Computed values

Within PET-MAD-S 1.6+D3(BJ) (machine-learned potential), Hf2 S4 Se2 Sn1 (Cm) is found to have a bulk modulus B0 of 32 GPa.

Within EAM (force field), Mg1 Ti2 Zr3 (P4/mmm) is found to have a bulk modulus B0 of 103 GPa.

Within r2SCAN+D3(BJ), S4 Se1 Ta1 Te1 Zr2 (Cm) is found to have a bulk modulus B0 of 34 GPa.

La2 O2 Pb1 Sn1 (P4mm) was studied in PBEsol, where its bulk modulus B0 equals 64 GPa.

Fe2 Ni4 Pt1 (Cm) was studied in EAM (force field), where its bulk modulus B0 equals 171 GPa.

ZrFeH (Pmma) was studied in r²SCAN (remark: doubtful: the cells may be in different spin or electronic states, so their differences needn't come from the stated change), where its bulk modulus B0 equals 126 GPa.

Within PET-OMat-S (machine-learned potential), RbNaTeBr6 (P312) is found to have a bulk modulus B0 of 8 GPa.

Within MEAM (force field), CrCo5 (Cm) is found to have a bulk modulus B0 of 203 GPa.

Within PBEsol, Al2 Ca1 Rh2 (P4/nmm) is found to have a bulk modulus B0 of 111 GPa.

CuAsO4 (C2/c) was studied in LC-ωPBE, where its bulk modulus B0 equals 36 GPa.

Ag6 Au5 Zn1 (Immm) was studied in PBEsol, where its bulk modulus B0 equals 141 GPa.

Within PBEsol, Rb2Na2Cd2TeSe3 (Pm) is found to have a bulk modulus B0 of 17 GPa.

Measurements on AlN (wurtzite, P63mc) find a bulk modulus of 210 GPa (300 K, adiabatic, derived from single-crystal stiffnesses). Within optB86b-vdW, aluminium nitride (F4̄3m) is found to have a bulk modulus B0 of 199 GPa.

Experimentally, ZrW2O8 (alpha, cubic, P213) has a bulk modulus of 74.5 GPa (300 K, resonant ultrasound). zirconium tungstate (P3̄m1) was studied in PET-OMat-S+D3(BJ) (machine-learned potential) (remark: doubtful: the cell is unstable against strain in DFT), where its bulk modulus B0 equals 38 GPa.

Ge2 Ni6 Si1 (P6̄2m) was studied in MACE-MPA-0 (machine-learned potential), where its bulk modulus B0 equals 180 GPa.

Cr1 Mn3 Te8 (R3̄m) was studied in rVV10, where its bulk modulus B0 equals 32 GPa.

Within PET-OMat-S (machine-learned potential), Fe2Ir3Zn (P4/mmm) is found to have a bulk modulus B0 of 177 GPa.

Co2 Ni3 (R3̄m) was studied in PBEsol, where its bulk modulus B0 equals 234 GPa.

Within MACE-MPA-0 (machine-learned potential), Ag2 Hg1 O4 (I4₁/a) is found to have a bulk modulus B0 of 80 GPa.

Within PBEsol, Al2 Co3 Ga2 Ir1 (Pmmm) is found to have a bulk modulus B0 of 208 GPa.

Within PET-OMat-S (machine-learned potential), Mn1 Ni1 Se3 (R3̄) is found to have a bulk modulus B0 of 72 GPa.

PdSi3P2 (P1) was studied in PET-MAD-S 1.6 (machine-learned potential), where its bulk modulus B0 equals 107 GPa.

RhNiCu2 (I-4m2) was studied in r²SCAN, where its bulk modulus B0 equals 198 GPa.

Ca6Pd2Ge (P-62m) was studied in MACE-MPA-0 (machine-learned potential), where its bulk modulus B0 equals 35 GPa.